[r²SCAN] orthorhombic Ga2NiY (112) (space group Cmcm, orthorhombic), spin polarisation off: surface energy = 1.40 J/m2
[HSE06] monoclinic Gd5Te7 (space group C2/m, monoclinic): computed band gap = 0.00 eV
[HSE06] orthorhombic Ba2O5Sc2 (space group Pbam, orthorhombic): computed least direct gap = 4.32 eV, computed band gap with spin-orbit coupling = 4.17 eV
[r²SCAN] Pd5Al2 (space group Ibam): volume = 14.7 Å³/atom
[a search for surface states (r2SCAN+rVV10)] tetragonal CdSnTe4Tl2 (space group I-42m, tetragonal) (remark: may differ on a face or cut of like energy; a narrow gap among heavy atoms, without spin-orbit coupling): computed semilocal surface band gap = 0.53 eV
[HSE06] germanium disulphide-II: computed least direct gap = 3.84 eV, computed band gap with spin-orbit coupling = 3.57 eV [expt.: GeS2 (phase not stated): band gap 3.4 eV]
[r²SCAN] hexagonal Ca9Ge5 (11-20) (space group P6_3/m, hexagonal): adsorption energy of whole CH4 in r2SCAN = -0.16 eV
[HSE06] monoclinic Ag2HgSe3SnTe (space group Cm, monoclinic): computed band gap = 0.26 eV
[r²SCAN] AlN (space group Fm-3m), no spin: volume = 8.2 Å³/atom [expt.: AlN (P63mc): volume 10.43 Å³/atom (diffraction)]
[RPBE] tetragonal Co5Ga2Mn (112) (space group P4/mmm, tetragonal), slab: large: adsorption energy of H by RPBE = -0.63 eV, adsorption energy of S by RPBE = -1.75 eV, adsorption energy of H less that of S by RPBE = 1.12 eV
[r²SCAN] tetragonal Co4Ni5 (space group I4/mmm, tetragonal): density = 9.22 g/cm³, energy above competing phases = 23 meV/atom, cohesive energy = 4.68 eV/atom, states at Fermi level = 0.93 per eV per atom
[r²SCAN] lime (CaO): density = 3.38 g/cm³, energy above competing phases = -965 meV/atom, cohesive energy = 5.68 eV/atom [expt.: density 3.4 g/cm³ (lime, cubic), cohesive energy 1062.1 kJ/mol, or 5.504 eV per atom (atomization enthalpy from thermochemical formation enthalpies)]
[r2SCAN+U] triclinic Ca16GeO48V15 (space group P-1, triclinic): volume = 10.7 Å³/atom
[r2SCAN+rVV10] orthorhombic Mg7Tl5 (100) (space group Cmmm, orthorhombic): surface energy = 0.60 J/m2
[r²SCAN] monoclinic Fe3N8Sr8 (space group C2/m, monoclinic), neutral vacant N site: change of the net moment by a vacancy = 1 μB
[RPBE] AuCu3-type MgPd3 (111): adsorption energy of whole O2 in RPBE = -0.76 eV